DFT results

Task: estimate the r2SCAN+rVV10 result for Mg4(SO2)(SO4)4 (space group P21/m).
Answer: volume 11.4 Å³/atom

In the lab, PbTiO3 (P4mm) shows a volume of 12.62 Å³/atom (298 K, diffraction).
Q: What does r2SCANh give for tetragonal PTO (space group P4mm)?
A: The volume is 13.2 Å³/atom.